| Formula | Symmetry | Case | Theory | Remark | Result | measured |
|---|---|---|---|---|---|---|
| Sn2Ta2O7 | Fd-3m | - | MACE-MPA-0 (machine-learned potential) | - | volume 14.0 Å3/atom | volume = 13.08 Å³/atom (diffraction) |
| ellisite (Tl3AsS3) | - | at 2 gigapascals | GW (G₀W₀@PBEsol) | - | calculated E_gap 1.28 eV | - |
| CsKSn2Br6 | P4/mmm, no. 123 | - | GGA-PBEsol | - | calculated E_gap 0.25 eV | - |
| LiCdC12 | P6/mmm, no. 191 | - | GFN1-xTB (tight binding) | without LO-TO splitting | ω_max(Γ) 1426 1/cm | - |